K4Nb8SiO18(PO4)4 (P-4m2): theory against experiment

Volume: experiment: 14.14 Å³/atom (diffraction) | calculated: r²SCAN 14.17 Å³/atom